Simulation summary

PET-MAD-S 1.6 (machine-learned potential) predicts that KTaO3 [Pm-3m] (-0.75% biaxial strain in the (110) plane) has an atomic volume of 12.6 Å^3/atom. Experiment gives unstrained KTaO3 (Pm-3m) a volume of 12.69 Å³/atom (298 K, diffraction). PBEsol gives B2PAs [I-42d, tetragonal] (-3% uniaxial strain along [110]) an atomic volume of 12.2 Å^3/atom. HSE06 predicts that Heusler GaMnCo2 (-2% biaxial strain in the (111) plane) (remark: doubtful) has an atomic volume of 13.1 Å^3/atom. r2SCAN gives Ru4V3Zr [Im-3m, cubic] an atomic volume of 14.4 Å^3/atom. LDA gives Bi2TeS [R3m, rhombohedral] an atomic volume of 27.6 Å^3/atom. PET-OMAD-S (machine-learned potential) gives ZnMgGe2As4 [I-4, tetragonal] an atomic volume of 23.5 Å^3/atom. r2SCAN predicts that chalcopyrite SnZnP2 (+0.8% uniaxial strain along [001]) has an atomic volume of 22.7 Å^3/atom. HSE06 gives HgCd2BeTe4 [I-42m, tetragonal] an atomic volume of 31.5 Å^3/atom. r2SCAN+rVV10 gives SnO [Fm-3m] an atomic volume of 16.2 Å^3/atom. When SnO (P4/nmm) is measured, the volume is 17.46 Å³/atom (diffraction). HSE06 gives PbMg2SiSb4 [I-4, tetragonal] an atomic volume of 33.0 Å^3/atom. PET-OMat-S (machine-learned potential) predicts that InScN2 [Pmm2, orthorhombic] has an atomic volume of 12.3 Å^3/atom. r2SCAN predicts that AuSbS2 [P-1, triclinic] has an atomic volume of 27.6 Å^3/atom. HSE06 gives Ga2Al2SbAs3 [Pmm2, orthorhombic] (-0.75% biaxial strain in the (001) plane) an atomic volume of 24.2 Å^3/atom. PET-MAD-S 1.6 (machine-learned potential) predicts that Zr6PtSi2 [P-62m] has an atomic volume of 20.2 Å^3/atom. SOGGA predicts that SnInZnMg [P3m1, trigonal] has an atomic volume of 23.4 Å^3/atom. HISS gives CrGe [P213] (+1.5% biaxial strain in the (001) plane) (remark: doubtful) an atomic volume of 17.0 Å^3/atom. LDA predicts that Hg3Ga3S3Te2Se [P31m] has an atomic volume of 24.1 Å^3/atom. PET-MAD-S 1.6 (machine-learned potential) gives GeSi4C5 [P3m1, trigonal] an atomic volume of 10.7 Å^3/atom. PBEsol predicts that arsenopyrite-type IrN2 (-1.5% uniaxial strain along [100]) has an atomic volume of 9.0 Å^3/atom. revTPSS predicts that Heusler AlPd2Zr has an atomic volume of 16.4 Å^3/atom. OFR2 gives SnPdBaSi2 [I4mm, tetragonal] an atomic volume of 22.0 Å^3/atom. MACE-MPA-0 (machine-learned potential) gives AuCaBa2 [Amm2, orthorhombic] (remark: doubtful: it relaxed to a cell whose proportions differ from the given one's by over 8%) an atomic volume of 44.0 Å^3/atom. MS2 gives TiSi [P4/mmm, tetragonal] an atomic volume of 14.3 Å^3/atom. PBEsol gives Cu3Pt [R-3m] an atomic volume of 12.6 Å^3/atom.